First-principles data

Formula & Space group & System & lab value & Theory & Remark & Result \\
\hline
ordered Mg$_{0.8}$Zn$_{0.2}$Se$_{0.2}$Te$_{0.8}$ & R3m & - & - & SevenNet-l3i5 (machine-learned potential) & - & VRH shear modulus G 14.75 GPa; isotropic Young's modulus in the Voigt–Reuss–Hill (VRH) scheme 38.93 GPa; second-order elastic constant C$_{11}$ 60.05 GPa; second-order elastic constant C$_{12}$ 26.66 GPa; second-order elastic constant C$_{13}$ 21.71 GPa; second-order elastic constant C$_{33}$ 63.82 GPa \\
Rh$_{2}$Cu$_{7}$ & Fmmm & - & - & SevenNet-l3i5 (machine-learned potential) & - & VRH shear modulus G 42.33 GPa; isotropic Young's modulus in the Voigt–Reuss–Hill (VRH) scheme 116.6 GPa; ν$_{VRH}$ 0.377; speed of sound (longitudinal, polycrystalline) 4.735 km s⁻¹; polycrystalline shear wave velocity 2.105 km s⁻¹; Debye temperature Θ$_{D}$ from the average sound velocity 304.2 K \\
Mg$_{3}$SnPb$_{2}$As$_{3}$Sb$_{3}$ & Cm & - & - & PET-MAD-S 1.6 (machine-learned potential) & - & VRH shear modulus G 15.11 GPa; isotropic Young's modulus in the Voigt–Reuss–Hill (VRH) scheme 39.89 GPa; ν$_{VRH}$ 0.320; speed of sound (longitudinal, polycrystalline) 3.321 km s⁻¹; polycrystalline shear wave velocity 1.708 km s⁻¹; Debye temperature Θ$_{D}$ from the average sound velocity 179.4 K \\
TlSe-type thallium indium diselenide & - & - & C11 42.11 GPa (single crystal, ultrasonic pulse-echo overlap), C12 12.59 GPa (single crystal, ultrasonic pulse-echo overlap), C13 8.93 GPa (single crystal, ultrasonic pulse-echo overlap) & PBEsol & - & VRH shear modulus G 14.84 GPa; isotropic Young's modulus in the Voigt–Reuss–Hill (VRH) scheme 38.22 GPa; second-order elastic constant C$_{11}$ 46.30 GPa; second-order elastic constant C$_{12}$ 17.93 GPa; second-order elastic constant C$_{13}$ 17.52 GPa \\
TiGaCl$_{6}$ & R-3 & - & - & SevenNet-0 (machine-learned potential) & - & VRH shear modulus G 17.55 GPa; isotropic Young's modulus in the Voigt–Reuss–Hill (VRH) scheme 40.03 GPa; second-order elastic constant C$_{11}$ 34.11 GPa; second-order elastic constant C$_{12}$ -0.21 GPa; second-order elastic constant C$_{13}$ 14.14 GPa; second-order elastic constant C$_{33}$ 58.26 GPa \\
ScNi$_{2}$Ga & Cmcm & - & - & MACE-MPA-0 (machine-learned potential) & - & VRH shear modulus G 43.26 GPa; isotropic Young's modulus in the Voigt–Reuss–Hill (VRH) scheme 115.3 GPa; ν$_{VRH}$ 0.333; speed of sound (longitudinal, polycrystalline) 5.120 km s⁻¹; polycrystalline shear wave velocity 2.564 km s⁻¹; Debye temperature Θ$_{D}$ from the average sound velocity 350.0 K \\
Si5Ge6C & P3m1 & - & - & PET-OMAD-S (machine-learned potential) & - & VRH shear modulus G 46.51 GPa; isotropic Young's modulus in the Voigt–Reuss–Hill (VRH) scheme 117.5 GPa; second-order elastic constant C$_{11}$ 146.3 GPa; second-order elastic constant C$_{12}$ 51.40 GPa; second-order elastic constant C$_{13}$ 43.98 GPa; second-order elastic constant C$_{33}$ 173.0 GPa \\
ordered Ti$_{1.5}$Zr$_{0.5}$InC & P-3m1 & - & - & PET-OMAD-S (machine-learned potential) & - & VRH shear modulus G 83.08 GPa; isotropic Young's modulus in the Voigt–Reuss–Hill (VRH) scheme 203.1 GPa; second-order elastic constant C$_{11}$ 244.0 GPa; second-order elastic constant C$_{12}$ 68.20 GPa; second-order elastic constant C$_{13}$ 60.87 GPa; second-order elastic constant C$_{33}$ 228.9 GPa \\
Ti$_{2}$IrAl$_{5}$ & C2/m & - & - & PET-OMat-S (machine-learned potential) & - & VRH shear modulus G 53.78 GPa; isotropic Young's modulus in the Voigt–Reuss–Hill (VRH) scheme 141.3 GPa; ν$_{VRH}$ 0.313; speed of sound (longitudinal, polycrystalline) 5.935 km s⁻¹; polycrystalline shear wave velocity 3.094 km s⁻¹; Debye temperature Θ$_{D}$ from the average sound velocity 412.3 K \\
MnGe$_{2}$ & I4/mmm & - & - & r²SCAN & doubtful & VRH shear modulus G 40.60 GPa; isotropic Young's modulus in the Voigt–Reuss–Hill (VRH) scheme 93.83 GPa; second-order elastic constant C$_{11}$ 71.20 GPa; second-order elastic constant C$_{12}$ 21.64 GPa; second-order elastic constant C$_{13}$ 27.59 GPa; second-order elastic constant C$_{33}$ 130.0 GPa \\
Pb$_{3}$O$_{4}$ (red lead) & P2$_{1}$/c & - & - & LDA & - & VRH shear modulus G 22.11 GPa; isotropic Young's modulus in the Voigt–Reuss–Hill (VRH) scheme 53.60 GPa; ν$_{VRH}$ 0.212 \\
La$_{4}$PtCu$_{2}$Pd & Pmm2 & - & - & PET-OMat-S (machine-learned potential) & - & VRH shear modulus G 13.04 GPa; isotropic Young's modulus in the Voigt–Reuss–Hill (VRH) scheme 36.44 GPa; ν$_{VRH}$ 0.397; speed of sound (longitudinal, polycrystalline) 3.088 km s⁻¹; polycrystalline shear wave velocity 1.278 km s⁻¹; Debye temperature Θ$_{D}$ from the average sound velocity 146.1 K \\
Na$_{2}$TaBiO$_{6}$ & R3 & - & - & MACE-MPA-0 (machine-learned potential) & - & VRH shear modulus G 53.87 GPa; isotropic Young's modulus in the Voigt–Reuss–Hill (VRH) scheme 139.6 GPa; second-order elastic constant C$_{11}$ 209.9 GPa; second-order elastic constant C$_{12}$ 60.30 GPa; second-order elastic constant C$_{13}$ 75.16 GPa; second-order elastic constant C$_{33}$ 182.7 GPa \\
Cd2GeO4 & Pbam & on the lattice of Cd2SnO4 & - & SevenNet-l3i5 (machine-learned potential) & - & VRH shear modulus G 30.38 GPa; isotropic Young's modulus in the Voigt–Reuss–Hill (VRH) scheme 81.82 GPa; ν$_{VRH}$ 0.346; speed of sound (longitudinal, polycrystalline) 4.481 km s⁻¹; polycrystalline shear wave velocity 2.172 km s⁻¹; Debye temperature Θ$_{D}$ from the average sound velocity 306.6 K \\
In8N7Sb & P-4m2 & - & - & r²SCAN & - & VRH shear modulus G 44.35 GPa; isotropic Young's modulus in the Voigt–Reuss–Hill (VRH) scheme 117.8 GPa; second-order elastic constant C$_{11}$ 185.2 GPa; second-order elastic constant C$_{12}$ 63.47 GPa; second-order elastic constant C$_{13}$ 96.59 GPa; second-order elastic constant C$_{33}$ 144.8 GPa \\
KIrS$_{2}$ & P6$_{3}$/mmc & - & - & PET-OMat-S (machine-learned potential) & - & VRH shear modulus G 33.06 GPa; isotropic Young's modulus in the Voigt–Reuss–Hill (VRH) scheme 84.95 GPa; second-order elastic constant C$_{11}$ 147.6 GPa; second-order elastic constant C$_{12}$ 56.26 GPa; second-order elastic constant C$_{13}$ 43.26 GPa; second-order elastic constant C$_{33}$ 65.98 GPa \\